First-principles data

## orthorhombic AgTlTe (Pnma, #62), biaxially strained by -0.8% in the (001) plane
r²SCAN+rVV10 results
volume: 27.6 Å³/atom
measured: unstrained AgTlTe (Pnma): volume 27.63 Å³/atom (diffraction)